Simulation summary

Na2Ga (I4/mcm, tetragonal)
functional: DFT-PBE
volume: 27.8 Å3/atom

LuRuB (P-62m, hexagonal), -1% biaxial strain in the (0001) plane
functional: DFT-PBEsol
volume: 13.6 Å3/atom

WO3 (Pm-3m)
functional: DFT-PBE
volume: 14.1 Å3/atom
experimental value: WO3 (P21/c): volume = 13.22 Å³/atom (diffraction)

Cd5S2SeTe2 (I-4m2, tetragonal), +1.2% uniaxial strain along [001]
functional: SevenNet-l3i5 (machine-learned potential)
volume: 30.8 Å3/atom

δ-HfN, -1.5% biaxial strain in the (001) plane
functional: SCAN
volume: 11.1 Å3/atom
experimental value: unstrained HfN (Fm-3m): volume = 11.53 Å³/atom (diffraction)

ordered Si0.125Ge0.875 (P-43m, cubic)
functional: DFT-PBE
volume: 23.4 Å3/atom

Ti2V4TaNbSi8 (Amm2, orthorhombic)
functional: SevenNet-l3i5 (machine-learned potential)
remark: doubtful: it relaxed to a cell whose proportions differ from the given one's by over 8%
volume: 14.4 Å3/atom

ordered CdSe0.5Te0.5 (P3m1, trigonal)
functional: DFT-PBEsol
volume: 30.9 Å3/atom

4H-SiC (P63mc), started as P63mc (form 2)
functional: MEAM (force field)
volume: 10.4 Å3/atom
experimental value: SiC (R3m): volume = 10.36 Å³/atom (diffraction)

AgCuPdSn (Pm, monoclinic), -1.2% biaxial strain in the (100) plane
functional: SevenNet-0 (machine-learned potential)
volume: 16.6 Å3/atom

ordered Si2.5Ge0.5N4 (Pm, monoclinic), -1.5% biaxial strain in the (001) plane
functional: DFT (r2SCAN)
volume: 10.5 Å3/atom

As2Te3 (C2/m)
functional: PBE+D3(BJ)
volume: 27.5 Å3/atom
experimental value: volume = 28.25 Å³/atom (diffraction)

Ga5AlAs6 (C222)
functional: PET-OMat-S (machine-learned potential)
volume: 23.8 Å3/atom

MnZnO2 (Pmc21, orthorhombic)
functional: DFT-PBE
volume: 13.0 Å3/atom

ordered Ga0.5Al0.5P (R3m, rhombohedral)
functional: MACE-MPA-0 (machine-learned potential)
volume: 20.8 Å3/atom

zinc-blende CdS (F-43m, cubic), -0.5% biaxial strain in the (110) plane
functional: PET-OMAD-S (machine-learned potential)
volume: 24.6 Å3/atom
experimental value: unstrained CdS (F-43m): volume = 24.81 Å³/atom (diffraction)

Be2Zn2S3Se (P3m1, trigonal)
functional: DFT-PBE
volume: 18.1 Å3/atom

Y2ScGaAlN5 (Cm), +0.75% uniaxial strain along [100]
functional: DFT-PBEsol
volume: 11.8 Å3/atom

κ-carbide Fe3AlC
functional: DFT-PBEsol
volume: 10.2 Å3/atom

fluorite-type Al2Cu (Fm-3m), +1.5% biaxial strain in the (001) plane
functional: DFT-PBE
volume: 16.5 Å3/atom
experimental value: unstrained Al2Cu (I4/mcm): volume = 14.96 Å³/atom (diffraction)

NaBi (P4/mmm)
functional: DFT-PBE
volume: 29.1 Å3/atom

MgNiZn (Imma, orthorhombic), at 6 GPa
functional: DFT (LDA)
volume: 13.0 Å3/atom

InGaAs2 (R-3m)
functional: DFT-PBEsol
volume: 20.6 Å3/atom

ReRu3 (P63/mmc, hexagonal), +2.25% biaxial strain in the (10-10) plane
functional: PET-OMAD-S (machine-learned potential)
volume: 14.0 Å3/atom